First-principles data

SiC (Imm2), at 4 GPa
functional: r²SCAN
remark: without LO-TO splitting
highest-frequency Γ mode without LO–TO splitting: 912 cm⁻¹
experiment: SiC (3C (zinc blende), F-43m) at ambient pressure: highest zone-centre phonon = 797.5 cm⁻¹ (292 K, FTIR reflectance)

GaRu<sub>2</sub>P (P4/mmm)
functional: GGA-PBEsol
remark: without LO-TO splitting
highest-frequency Γ mode without LO–TO splitting: 396 cm⁻¹